Calculated properties

Within r²SCAN, ordered MgSiAs₁.₅P₀.₅ (C2) is found to have a mass per unit volume of 3.30 g cm⁻³, an E_hull (compound itself excluded from the hull) of 2 meV atom⁻¹ and an E_coh of 3.54 eV/atom.
Within r²SCAN, Nb2Ir6B (Fm-3m) is found to have an E_form of -0.5 eV/atom.
ordered Mg₀.₈Cd₀.₂Se (I4̄) was studied in r2SCAN+rVV10, where its calculated band gap equals 2.8 eV.
Within r²SCAN, the (110) surface plane of copper germanide (Cu₈Ge) (I4/mmm) is found to have a specific surface energy of 1.5 J m⁻².
Within r2SCAN+rVV10, a neutral Cu vacancy in CsLu3Cu2Te6 (C2/m) (Cu-rich) is found to have a formation enthalpy of 0.1 eV.
Within HSE06, Al31ReO48 (R3) is found to have a calculated band gap of 2.2 eV.
Within r2SCAN+rVV10, barium lead oxide (BaPb₃O₄) (P6̄2c) is found to have a net spin moment of 0.0 μB per atom.
Within r2SCANh, calcium bismuth indium oxide (Ca₈BiIn₁₅O₃₂) (R3̄m) (no spin) is found to have an E_form of -2.2 eV/atom.
Within r2SCAN+rVV10, a neutral Zn vacancy in CdZn2O3 (Cmc21) is found to have a M_tot(with vacancy) − M_tot(pristine) of 1.75 Bohr magnetons.
A dilute Sc impurity in Hf₃C₂N (P3̄m1) was studied in r²SCAN, where its Sc solution energy E_sol equals -2.36 eV, its dissolution energy of scandium at saturation equals 0.35 eV and its Sc impurity relaxation volume Ω_rel equals -0.3 Å³.
MnV2O4 (Fd-3m) was studied in r²SCAN (remark: the magnetic order is undecided), where its maximum on-site magnetic moment equals 3.89 Bohr magnetons and its magnetization equals 0.46 T. Experimentally, MnV2O4 (Fd-3m) has an ordered moment of 4.2 μB (for Mn, roughly, at 5 K, by neutron diffraction, on a powder) and a saturation moment per atom of 0.3 μB (spinel).
Within the study of a defect (r2SCAN, against HSE06's band edges), the Cuᵢ defect in Mg₃BN₃ (P4/mmm) is found to have a ΔHf of the defect at EF = E_VBM + Eg/2 in its most favorable growth limit of 4.04 eV and a formation energy of the interstitial with the Fermi level at midgap, referenced to the pure element of 4.04 eV.
Cu₂GeTeS₂ (Imm2) was studied in r²SCAN, where its volume per atom equals 21 Å³/atom.
Within HSEsol, Mg₈Cd₁₆TeSe₁₆S₇ (Pm) is found to have a calculated band gap of 2.2 eV.
the Rh-Cu compound Rh₃Cu₅ (R3̄m) was studied in r²SCAN (remark: the magnetic order is undecided), where its net spin moment equals 0.1 μB per atom.
Within r²SCAN, delta-Ni₂Al₃ (P3̄m1) is found to have a meta-GGA (r2SCAN) adsorption energy for *H of -0.28 eV.